tetragonal TiSiC2 (space group P-4m2, no. 115)
functional: DFT-PBEsol
average volume per atom: 12 Å3/atom

Pt2Ga3 (space group P-3m1)
functional: DFT-PBEsol
mass per unit volume: 12.23 g/cm^3
nearest-neighbor distance averaged over all atoms: 2.524 Å
lattice parameter a: 4.244 Å
unit-cell edge length c: 5.219 Å
mean first-shell distance at the Ga site: 2.771 Å
experimental value: a = 4.23, c = 5.18 Å (Ni2Al3 type, X-ray diffraction)

rock-salt AgCl (space group Fm-3m)
functional: GFN1-xTB (tight binding)
remark: doubtful
orientationally averaged effective hole mass (harmonic average): 0.946 m_0

hcp zinc metal (space group P63/mmc, no. 194), under 8 GPa
functional: DFT-PBE
average volume per atom: 14 Å3/atom
experimental value: Zn (P63/mmc) at ambient pressure: volume 15.21 Å³/atom (diffraction)

rhombohedral GaBAs2 (space group R3m, no. 160), (0001)-plane biaxial strain: -2.25%
functional: MACE-MPA-0+D3(BJ) (machine-learned potential)
average volume per atom: 18 Å3/atom

hexagonal diamond elemental silicon (space group P63/mmc, no. 194), under uniaxial strain of +0.5% in the [11-20] direction
functional: modified Tersoff (force field)
average volume per atom: 20 Å3/atom
experimental value: unstrained Si (Fd-3m): volume 20.02 Å³/atom (300 K, diffraction)

vacancy-ordered double perovskite cesium hexachlorostannate(IV), (001)-plane biaxial strain: +1%
functional: DFT-r2SCAN
remark: doubtful
orientationally averaged effective hole mass (harmonic average): 1.902 m_0

B2 MgAu (space group Pm-3m)
functional: DFT-PBEsol
λep: 0.371
electron mean free path at room temperature: 16.47 nm

tetragonal LaAgPb2 (space group P4/nmm, no. 129)
functional: optB88-vdW
average volume per atom: 29 Å3/atom

rock-salt LiCl (space group Fm-3m), at 7.5 GPa
functional: r2SCAN+D3(BJ)
computed electronic band gap: 7.7 eV
experimental value: LiCl (Fm-3m) at ambient pressure: band gap 9.4 eV

AlB2-type titanium diboride
functional: DFT (LDA)
electronic density of states near the Fermi level (within about 0.2 eV): 0.127 states/eV per atom

hexagonal CaPd5 (space group P6/mmm, no. 191)
functional: DFT-PBEsol
c-axis resistivity–mean free path product: 6.349 10⁻¹⁶ Ω m²

CdO (space group Fm-3m), at 6 GPa
functional: BLYP
average volume per atom: 14 Å3/atom
experimental value: CdO (Fm-3m) at ambient pressure: volume 12.95 Å³/atom (diffraction)

AuCd-type MoIr
functional: DFT-PBEsol
formation enthalpy: -0.3 eV per atom

tetragonal ScGaAl2N4 (space group P-42m, no. 111), (001)-plane biaxial strain: +1.2%
functional: PW91
computed electronic band gap: 2.8 eV

antifluorite dipotassium selenide, under 4 GPa
functional: PET-OMAD-S+D3(BJ) (machine-learned potential)
average volume per atom: 30 Å3/atom
experimental value: K2Se (Fm-3m) at ambient pressure: volume 37.69 Å³/atom (diffraction)

tetragonal Cd2HgS2Se (space group I-4m2, no. 119)
functional: DFT-PBEsol
G_VRH: 16.17 GPa
Young's modulus (Voigt–Reuss–Hill average): 44.38 GPa
elastic stiffness c11: 85.90 GPa
elastic stiffness c12: 36.39 GPa
elastic stiffness c13: 51.65 GPa

rutile magnesium difluoride
functional: DFT-PBEsol
average volume per atom: 11 Å3/atom
experimental value: volume 10.87 Å³/atom (diffraction)

O3-NaScO2
functional: DFT-PBEsol
lattice parameter a: 3.151 Å
unit-cell edge length c: 16.23 Å
mass per unit volume: 3.570 g/cm^3
nearest-neighbor distance averaged over all atoms: 2.201 Å
experimental value: a = 3.166, c = 16.27 Å (diffraction)

hexagonal TiWAlC (space group P63mc, no. 186)
functional: DFT-PBEsol
electron-phonon resistivity at 300 K: 22 uOhm cm

B2 ScRu (space group Pm-3m)
functional: PBEsol+SOC
formation enthalpy: -0.5 eV per atom
experimental value: formation enthalpy -89 kJ/mol (give or take 0.023, by direct synthesis calorimetry)

MgZnO2 (space group P-4m2), +2% biaxial strain in the (100) plane
functional: CHGNet 0.3.0 (machine-learned potential)
strain-induced change in total energy: 5.548 meV atom⁻¹
avg. in-plane stress (+ = tension): 3.523 GPa

Zr2AlN MAX phase
functional: DFT-PBEsol
mass per unit volume: 5.770 g/cm^3
nearest-neighbor distance averaged over all atoms: 2.428 Å
lattice parameter a: 3.223 Å
unit-cell edge length c: 14.30 Å
avg. NN distance at the Zr site (3 neighbors): 2.248 Å

rock-salt yttrium monosulphide
functional: DFT-PBEsol
mass per unit volume: 4.937 g/cm^3
nearest-neighbor distance averaged over all atoms: 2.730 Å
lattice parameter a: 5.460 Å
avg. NN distance at the S site (6 neighbors): 2.730 Å
experimental value: density 4.95 g/cm³, a = 5.487 Å (diffraction)

fcc aluminium, (111)-plane biaxial strain: -0.8%
functional: DFT (LDA)
product of resistivity and electron mean free path in the ab plane: 5.042 10⁻¹⁶ Ω m²
c-axis resistivity–mean free path product: 4.819 10⁻¹⁶ Ω m²
strain-induced change in total energy: 0.798 meV atom⁻¹
avg. in-plane stress (+ = tension): -1.362 GPa

zinc-blende InP (space group F-43m)
functional: PBEsol on HSE06 bands + SOC
directionally averaged electron mobility at room temperature: 3680 cm² V⁻¹ s⁻¹
μp at room temperature (isotropic average): 169.4 cm² V⁻¹ s⁻¹
experimental value: electron mobility 4500 cm²/(V s) (298 K, representative value), hole mobility 150 cm²/(V s) (low-field)

wurtzite aluminium nitride (space group P63mc, no. 186)
functional: DFT-PBEsol
average volume per atom: 10 Å3/atom
experimental value: volume 10.43 Å³/atom (diffraction)

Nb2AlC MAX phase (space group P63/mmc, no. 194), (10-10)-plane biaxial strain: -3%
functional: DFT-r2SCAN
electronic density of states near the Fermi level (within about 0.2 eV): 0.356 states/eV per atom
strain-induced change in total energy: 31.56 meV atom⁻¹
avg. in-plane stress (+ = tension): -11.97 GPa

Sn3SiO8 (space group Immm)
functional: PET-OMAD-S (machine-learned potential)
average volume per atom: 11 Å3/atom

tetragonal Ga3NP2 (space group I-4m2, no. 119), (001)-plane biaxial strain: -0.75%
functional: DFT-PBEsol
remark: without LO-TO splitting
top zone-centre optical mode: 488 cm⁻¹

NaCl-type strontium monoselenide, under uniaxial strain of -0.8% in the [110] direction
functional: revPBE
average volume per atom: 32 Å3/atom
experimental value: unstrained SrSe (Fm-3m): volume 30.23 Å³/atom (diffraction)

rock-salt scandium monosulphide, under 5 GPa
functional: DFT-PBE
electronic density of states near the Fermi level (within about 0.2 eV): 0.479 states/eV per atom
average electron speed at the Fermi level: 7.793 10⁵ m/s